Calculated properties

Calculations on CaNiH3 [Pm-3m] with DFT-r2SCAN yield a G-modulus of 60 GPa and an E of 151 GPa.

With DFT-r2SCAN, we obtain for CaLaSc₃RuSn₂ [P4/mmm, #123] a G-modulus of 40 GPa and an E of 100 GPa.

With DFT-r2SCAN, we obtain for Mo₂₃Rh₄Al₃ [P4/mmm, #123] a surface energy γ of the lowest-energy face in its most stable termination of 2.99 J m-2.

With DFT-r2SCAN, we obtain for the (101̄0) surface of Ta₂O₅ (tantala) [P6₃/mmc, #194] a surface energy of 0.57 J m-2.

Calculations on the (111) La₃₁YCTe₂₃ surface [P1, #1] with r²SCAN+rVV10 (remark: perhaps lowered by a distortion) yield a surface energy of 0.91 J m-2.

Calculations on the (100) surface of Pd8Au7In3 [Cmmm] with RPBE yield a H adsorption energy (RPBE) of 0.15 eV.

When MgH2 (P42/mnm) is measured, the formation enthalpy is -75.31 kJ/mol, or -0.2602 eV/atom. With DFT-HSE06, we obtain for tetragonal magnesium hydride an enthalpy of formation of -0.22 eV atom⁻¹.

With DFT-HSE06, we obtain for antiperovskite Sr3SnO [Pm-3m] a calculated lowest direct bandgap of 0.16 eV and a calculated electronic band gap E_g with SOC included of 0.00 eV.

Calculations on Na₂Ti₂As₂O [I4/mmm, #139] with DFT-r2SCAN yield a largest atomic magnetic moment of 0.49 μ_B, a magnetisation μ_0M of 0.00 T and a FM stabilisation energy against the most favourable competing order of -20 meV per magnetic atom.

Calculations on Sc₄Mo₁₂N₂₁ [P6̄2m, #189] with DFT-r2SCAN yield a mass density of 7.06 g/cm^3, a formation energy with respect to competing phases of 45 meV per atom, a cohesive energy of 5.92 eV atom⁻¹ and a density of states at the Fermi level of 0.11 per eV per atom.

Calculations on the (10-1) surface of ZnSnSiO5 [P21/m] with DFT-r2SCAN yield a surface energy of 1.18 J m-2.

In the lab, RuAl (Pm-3m) shows a formation enthalpy of -124 kJ/mol (give or take 0.017, by direct synthesis calorimetry). With DFT-r2SCAN, we obtain for CsCl-type ruthenium aluminide an enthalpy of formation of -0.71 eV atom⁻¹.

With DFT-HSE06, we obtain for KBiO3 [R-3c] a calculated lowest direct bandgap of 2.85 eV and a mass density of 5.76 g/cm^3.

With DFT-HSE06, we obtain for Li2BiTaO6 [Pc] a calculated band gap E_g of 2.34 eV.

With r²SCAN+U+rVV10, we obtain for krautite MnHAsO₄·H₂O an exfoliation energy of 34.8 meV Å⁻².

Calculations on TlYTeSe [P2₁/m, #11] with r²SCAN+rVV10 yield an enthalpy of formation of -1.43 eV atom⁻¹.

Calculations on Mg5Pd2Pt4Tl [P4/mmm] with DFT-PBEsol yield a G-modulus of 48 GPa and an E of 129 GPa.

Calculations on HfZr₃C₄ [R3̄m, #166] with DFT-r2SCAN yield an enthalpy of formation of -1.02 eV atom⁻¹.

Calculations on Na₂VO₃ [Cmc2₁, #36] with DFT-HSE06 yield a calculated band gap E_g of 2.91 eV.

With DFT-PBEsol, we obtain for Ti₁₃Si₄B₂₂ [Pmmm, #47] a G-modulus of 224 GPa and an E of 510 GPa.

Calculations on TaCoB₂ [Pnma, #62] with DFT-r2SCAN yield a volume of 9.4 A^3/atom.

Calculations on the (110) RbBaBiTeO₆ surface [F4̄3m, #216] with r²SCAN+rVV10 yield a surface energy of 0.99 J m-2.

Calculations on BiAsTe₃ [C2/m, #12] with r²SCAN+rVV10 yield an enthalpy of formation of -0.11 eV atom⁻¹.

Calculations on Pt₂Te₃ [R3̄m, #166] with r²SCAN+D4 yield an enthalpy of formation of -0.42 eV atom⁻¹.

With r²SCAN+rVV10, against HSE06's band edges, we obtain for P on S's site in Li2Mg2Hg3Al2S9 [Cm] an acceptor level above the VBM of 1.43 eV, an energy separation between the deepest defect level and the nearest band edge of 1.43 eV, an acceptor-related photoluminescence band maximum ħω_max of 0.86 eV and a classical capture barrier height in the configuration coordinate diagram of 0.31 eV.

With DFT-HSE06, we obtain for Ba₃ZnSi₂ [P2₁/c, #14] a calculated band gap E_g of 0.80 eV.

Calculations on the (0001) surface of Ra3Sn2Te6 [R-3c] with DFT-r2SCAN yield a surface energy of 0.24 J m-2.

Calculations on Ir₂AgSn [Fm3̄m, #225] with DFT-r2SCAN yield a G-modulus of 61 GPa and an E of 167 GPa.

Calculations on Ti2MnCo3 [R-3m] with DFT-r2SCAN yield a mean E_vac for a set of vacancies of 2.19 eV.

With DFT-r2SCAN, we obtain for the (110) surface of Sm3Ru4Ge13 [Pm-3n] a work function Φ of 4.04 eV.

With DFT-r2SCAN, we obtain for the (001) Co₄NiPt₄ surface [C2/m, #12] a surface energy of 1.37 J m-2.

With r²SCAN+rVV10, we obtain for Pb2Ac2O7 [Imma] a bulk modulus of 137 GPa.